Simulation summary

BLYP gives Pt2PdNiSi4 in Pm a calculated band gap of 0.00 eV.
DFT-HSE06 predicts that cotunnite HfO2 in Pnma (+3% biaxial strain in the (001) plane, other dimensions held) has a calculated band gap of 4.96 eV. In the lab, HfO2 (phase not stated) shows a band gap of 5.6 eV (approximate, gate dielectric).
mBJ predicts that cadmoselite (CdSe) (uniaxial ε_[1-100] = +2.4%, ε⊥ = 0) has a calculated band gap of 1.89 eV. When unstrained CdSe (P63mc) is measured, the band gap is 1.7 eV (bulk).
PBEsol+DMFT predicts that MoVS3Se in Pm, monoclinic (cell parameters taken from HfVS3Se) has a calculated band gap of 0.00 eV.
PBEsol+SOC gives Cr2PdTe6 in P-31m (at 4 GPa) a calculated band gap of 0.00 eV.
vdW-DF-cx predicts that Y6ScInN8 in P2/m (-0.5% biaxial strain in the (100) plane) has a calculated band gap of 0.42 eV.
GW (G0W0@PBE) predicts that chalcopyrite CuGaTe2 in I-42d (+0.5% uniaxial strain along [110]) has a calculated band gap of 0.95 eV. In experiments on unstrained CuGaTe2 (I-42d), the band gap is 1.24 eV (at about 300 K).
PBEsol+D3(BJ) gives C3H12GaN in R3m, rhombohedral a calculated band gap of 5.38 eV.
DFT-HSE06 gives Lu3Bi3Al2N (lutetium bismuth aluminum nitride) in Fmm2, orthorhombic a calculated band gap of 0.00 eV.
HSE06+D3 gives C16H16N2S4 in P-1 a calculated band gap of 2.97 eV.
QSGW gives ilmenite LiNbO3 a calculated band gap of 7.00 eV. Measurements on LiNbO3 (R3c) find an optical gap of 3.78 eV (single crystal, indirect, non-reduced crystal, optical absorption).
rev-vdW-DF2 gives orthorhombic SiSe2 in Ibam, orthorhombic a calculated band gap of 1.42 eV. In the lab, SiSe2 (phase not stated) shows a band gap of 2.4 eV.
DFT-HSE06 gives CsPbBr3 in P4/mbm (-3% uniaxial strain along [100], other dimensions held) a calculated band gap of 2.42 eV.
B1WC gives CCl2F2 in Fdd2 (at 3 GPa) a calculated band gap of 7.33 eV.
r2SCAN+rVV10 gives CaNiCl6 in R-3 a calculated band gap of 0.90 eV.
DFT-r2SCAN gives WTi2IrO8 (tungsten titanium iridium oxide) in Cmm2, orthorhombic (at a pressure of 5 GPa) a calculated band gap of 0.00 eV.